Comparing methods with experiment: net moment

### hexagonal HoH3O3
| source | value | notes |
|---|---|---|
| HSE06 | 0.571 μB/atom | calculated |
| PBEsol+SOC | 0.554 μB/atom | calculated |
| r²SCAN | 0.571 μB/atom | calculated |
| measured | 1.09 μB/atom | along c, by magnetisation measurements, on a single crystal |
| measured | 1.086 μB | saturation moment per atom, single crystal, along c, saturation magnetization in fields up to 14 kG |

### L21 Cu2MnIn
| source | value | notes |
|---|---|---|
| LDA | 0.896 μB/atom | calculated |
| PBE | 0.935 μB/atom | calculated |
| HSE06 | 1.072 μB/atom | calculated |
| measured | 1 μB | saturation moment per atom |
| measured | 0.988 μB | saturation moment per atom, Heusler, 0 K |
| measured | 1.01 μB | saturation moment per atom, L2_1 (Heusler), per Mn atom, from saturation magnetisation at 0 K, magnetic measurements |

### SrRuO3 (Pnma)
| source | value | notes |
|---|---|---|
| r²SCAN | 0.4 μB/atom | calculated |
| PBEsol | 0.376 μB/atom | calculated |
| HSE06 | 0.4 μB/atom | calculated |
| measured | 0.28 μB | saturation moment per atom, orthorhombic perovskite |

### Co2CrAl (Fm-3m)
| source | value | notes |
|---|---|---|
| r²SCAN | 0.75 μB/atom | calculated |
| PBEsol | 0.75 μB/atom | calculated |
| LDA | 0.75 μB/atom | calculated |
| measured | 0.375 μB | saturation moment per atom, L2_1, polycrystal, annealed 1200 K, 24 h |
| measured | 0.388 μB | saturation moment per atom, ground state |

### FeCoRuSi (F-43m)
| source | value | notes |
|---|---|---|
| PBE | 1.169 μB/atom | calculated |
| r²SCAN | 1.248 μB/atom | calculated |
| PBEsol | 1.111 μB/atom | calculated |
| measured | 1.2 μB | saturation moment per atom, 5 K, isothermal magnetisation |

### PdF3 (R-3)
| source | value | notes |
|---|---|---|
| r²SCAN | 0.25 μB/atom | calculated |
| HSE06 | 0.25 μB/atom | calculated |
| PBE | 0 μB/atom | calculated |
| measured | 0.225 μB | saturation moment per atom, LiSbF6 type, 4.2 K, magnetization vs 1/H |

### double perovskite La2NiMnO6 (P21/c)
| source | value | notes |
|---|---|---|
| HSE06 | 0.5 μB/atom | calculated |
| PBE | 0.5 μB/atom | calculated |
| r²SCAN | 0.5 μB/atom | calculated |
| measured | 0.439 μB | saturation moment per atom, polycrystal, 5 K, magnetization up to 5 T |
| measured | 0.425 μB | saturation moment per atom, B-site ordered monoclinic double perovskite, ceramic, 10 K, SQUID-VSM magnetometry |
| measured | 0.496 μB | saturation moment per atom, double perovskite, ceramic, low temperature |

### MnCoP (Pnma)
| source | value | notes |
|---|---|---|
| PBE | 0.992 μB/atom | calculated |
| LDA | 0.933 μB/atom | calculated |
| r²SCAN | 1.033 μB/atom | calculated |
| measured | 1.01 μB/atom | from the magnetisation |
| measured | 1 μB | saturation moment per atom, approximate |